MACE-MPA-0 (machine-learned potential) gives face-centered cubic Zn a volume of 15.0 Å³/atom. Experimentally, Zn (P63/mmc) has a volume of 15.21 Å³/atom (diffraction).
PBE+D3(BJ) gives Tl4Ga4SSe7 in P3m1 a volume of 27.1 Å³/atom.
DFT-r2SCAN gives C1 N1 Zr2 in P-3m1, No. 164 a volume of 12.6 Å³/atom.
DFT-r2SCAN predicts that BaAl2ZrO6 in R32 has a volume of 10.8 Å³/atom.
DFT (LDA) gives δ-TiH₂ a volume of 6.8 Å³/atom. In the lab, it shows a volume of 7.42 Å³/atom (diffraction).
PBE+D3(BJ) gives ordered In₀.₇₅Ga₀.₂₅Se in P3m1, No. 156 ((0001)-plane biaxial strain: -2%) a volume of 27.4 Å³/atom.
SevenNet-l3i5 (machine-learned potential) predicts that Al1 S1 Se1 Tl1 in R3m, No. 160 has a volume of 22.8 Å³/atom.
GFN1-xTB (tight binding) gives CaF2-type CoSi₂ ((001)-plane biaxial strain: +0.8%) a volume of 13.7 Å³/atom. In the lab, unstrained CoSi2 (Fm-3m) shows a volume of 12.87 Å³/atom (diffraction).
MACE-MPA-0 (machine-learned potential) gives Cr3 N5 Ta1 V1 in Cm, No. 8 (+3.6% uniaxial strain parallel to [010]) a volume of 9.1 Å³/atom.
DFT-PBE gives rutile TiO2 in P42/mnm a volume of 10.6 Å³/atom. When it is measured, the volume is 10.39 Å³/atom (diffraction).
PET-OMAD-S (machine-learned potential) predicts that Au2 P2 Pb1 in Cmcm, No. 63 ((001)-plane biaxial strain: +0.75%) has a volume of 20.8 Å³/atom. Experimentally, unstrained Au2 P2 Pb1 (Cmcm) has a volume of 20.64 Å³/atom (diffraction).
DFT-r2SCAN gives ordered In₀.₇₅Al₀.₂₅Sb₀.₅As₀.₅ in C2, No. 5 ((100)-plane biaxial strain: -1.6%) a volume of 29.6 Å³/atom.